Calculated properties

We ran DFT (PBEsol) on Ce2PtRh5B2 (cerium platinum rhodium boride) [I4/mmm] and found that its magnetic moment per atom is 0.1 μ_B/atom.
We ran HSE06 hybrid DFT on ZrPdPb intermetallic [F-43m] (on the lattice of TiPdPb) and found that its avg. NN distance r_NN is 2.703 angstrom and its ⟨d⟩ from the Zr site to its 4 NNs is 2.703 angstrom.
We ran DFT (PBEsol) on Mg2SnSiN4 [I-42m] (at 3 GPa) and found that its average electron effective mass is 0.24 m₀.
When CuV3O8 [C2/m] (-0.5% biaxial strain in the (010) plane) is calculated with DFT (PBEsol) (remark: doubtful: the result may have an error that comes from the set-up or the analysis), the magnetic moment per atom is 0.0 μ_B/atom.
We ran r2SCAN meta-GGA on NaZnP (sodium zinc phosphide) [P-6m2] and found that its hole conductivity effective mass (directional harmonic mean) is 0.273 m₀, its Voigt–Reuss–Hill shear modulus is 23.93 GPa, its Hill-averaged Young's modulus is 61.19 GPa, its C11 is 154.3 GPa and its C12 is 52.10 GPa.
We ran DFT (PBEsol) on strontium cobalt tungstate [Fm-3m] and found that its mean density of states in a window of roughly ±0.2 eV centred on E_F is 0.430 states/eV per atom, its spin polarisation in the vicinity of the Fermi level is -96.37 % and its largest atomic spin magnetic moment is 2.591 μ_B. Experimentally, Sr2CoWO6 (P21/c) has an ordered moment of 2.35 μB (powder, for Co, 4 K, neutron diffraction).
When Sr2UCoO6 (strontium uranium cobalt oxide) [Fm-3m] is calculated with HSE06 hybrid DFT, the formation energy from the elements is -2.7 eV atom⁻¹.
When ZrPdGe2 (zirconium palladium germanide) [P4/nmm] is calculated with DFT (PBEsol), the formation energy from the elements is -0.7 eV atom⁻¹.
We ran r2SCAN+rVV10 on L21 Ni2CuSn (+3% shear strain between [110] and [001]) and found that its mean density of states in a window of roughly ±0.2 eV centred on E_F is 0.513 states/eV per atom, its average electron speed at the Fermi level is 6.476 10⁵ m/s, its ΔE vs. the undeformed cell is 3.649 meV atom⁻¹ and its shear stress σ_s is 3.076 GPa.
When hexagonal Ge2Bi2Te5 (-2.4% biaxial strain in the (0001) plane) is calculated with r2SCAN+rVV10, the a is 4.201 angstrom, the c-axis length is 17.89 angstrom, the density is 7.295 g/cc, the avg. NN distance r_NN is 2.985 angstrom, the shortest Bi–X distance (X in the first shell) is 3.025 angstrom and the largest Bi–ligand distance in the first coordination shell is 3.251 angstrom. Experimentally, unstrained Ge2Bi2Te5 (P-3m1) has a = 4.299 Å (powder X-ray diffraction). Experimentally, unstrained Ge2Bi2Te5 (trigonal, P-3m1) has a density of 7.28 g/cm³ (87 K, calculated from lattice parameters).
When InNiSb (indium nickel antimonide) [F-43m] is calculated with HSE06 hybrid DFT, the theoretical energy band gap is 0.0 eV.
When Ni5Co2Sn intermetallic [I4/mmm] (at 2.5 GPa) is calculated with r2SCAN meta-GGA, the volume is 11 Å3/atom.
When Mn2Fe3Pt3 [R3m] (at 3 GPa) is calculated with DFT (PBEsol), the volume strain ε_V is -1.496 %.
We ran EAM (force field) on CoNi2Pd [P4/mmm] (+2% biaxial strain in the (001) plane, other dimensions held) and found that its ΔE vs. the undeformed cell is 9.590 meV atom⁻¹ and its average in-plane stress (tensile positive) is 5.985 GPa.
When tantalum pentoxide [C2/m] (at 12 GPa) is calculated with r2SCAN meta-GGA, the volume is 13 Å3/atom. Measurements on Ta2O5 (Pmmm) at ambient pressure find a volume of 12.73 Å³/atom (diffraction).
We ran SG4 on Sr3Ag4Si2 (strontium silver silicide) [C2/m] (on the lattice of Sr3Zn4Si2) and found that its mean density of states in a window of roughly ±0.2 eV centred on E_F is 0.408 states/eV per atom.
When WAlO4 (tungsten aluminum oxide) [Immm] is calculated with WC, the mean density of states in a window of roughly ±0.4 eV centred on E_F is 0.346 states/eV per atom.
When TiTa2Ge6 (titanium tantalum germanide) [C222] (+2.4% uniaxial strain along [001]) is calculated with BEEF-vdW, the volume is 17 Å3/atom.
When Tl2LiMnH6 (thallium lithium manganese hydride) [P-3m1] (on the lattice of Cs2LiMnH6) is calculated with r2SCAN+rVV10, the mean density of states in a window of roughly ±0.2 eV centred on E_F is 0.252 states/eV per atom, the spin polarisation in the vicinity of the Fermi level is -74.01 %, the largest atomic spin magnetic moment is 1.861 μ_B and the μ_orb of the most magnetic element is -0.011 μ_B.
We ran DFT (PBEsol) on La3TiAl2O9 [P-3m1] and found that its mean density of states in a window of roughly ±0.4 eV centred on E_F is 0.326 states/eV per atom, its spin polarisation in the vicinity of the Fermi level is 47.09 % and its largest atomic spin magnetic moment is 0.584 μ_B.
We ran DFT (PBEsol) on Hf5AlC2 [P-6m2] and found that its volume is 17 Å3/atom.
When InAl3N2As2 [Cmm2] is calculated with DFT (PBEsol), the power reflection coefficient at 589 nm is 17.88 %, the refractive index at 589 nm is 2.228, the 589 nm extinction coefficient is 0.658, the refractive index at 193 nm is 1.775 and the 193 nm extinction coefficient is 2.222.
We ran HSE06 hybrid DFT on Ta2MnPd9 [I4/mmm] (+2.4% uniaxial strain along [100]) (remark: not the ground state) and found that its magnetic moment per atom is 0.4 μ_B/atom.
When InNbCN [P-6m2] is calculated with PET-MAD-S 1.6 (machine-learned potential) (remark: without LO-TO splitting), the highest phonon wavenumber at q = 0 (without LO–TO splitting) is 720 cm-1.
We ran r2SCAN meta-GGA on ZnFe2O4 [Imma] and found that its bulk modulus K is 192 GPa. When ZnFe2O4 (franklinite, Fd-3m) is measured, the bulk modulus is 182.4 GPa (single crystal, adiabatic, synthetic crystal, ultrasonic).
We ran DFT (PBEsol) on Y3Rh2NiIn3 intermetallic [P-62m] and found that its formation energy from the elements is -0.7 eV atom⁻¹.
We ran HSE06 hybrid DFT on CuTaNbSb3 (copper tantalum niobium antimonide) [I212121] (remark: doubtful: it includes the strain energy of another functional's geometry) and found that its formation energy from the elements is -0.2 eV atom⁻¹.
We ran PET-OMat-S (machine-learned potential) on Pu4BiN3 (plutonium bismuth nitride) [Pm-3m] (remark: without LO-TO splitting) and found that its highest phonon wavenumber at q = 0 (without LO–TO splitting) is 252 cm-1.
When Ba2ZrGeO6 [P4/mmm] is calculated with HSE06 hybrid DFT, the photon energy at which the absorption coefficient reaches 10 μm⁻¹ is 5.782 eV, the power reflection coefficient at 589 nm is 11.59 %, the refractive index at 589 nm is 2.032, the 589 nm extinction coefficient is 0.000, the refractive index at 193 nm is 2.675 and the 193 nm extinction coefficient is 0.510.
When CBrN [Pmmn] is calculated with vdW-DF3-opt1, the volume is 21 Å3/atom.
When RuPt4Ni3 intermetallic [I4/mmm] is calculated with PBEsol+DMFT, the largest long-lived d-shell local moment in the paramagnetic state is 0.443 μ_B, the largest instantaneous d-electron local moment is 1.639 μ_B and the quasiparticle mass enhancement is 1.652.
When face-centered cubic argon is calculated with rVV10, the volume is 35 Å3/atom.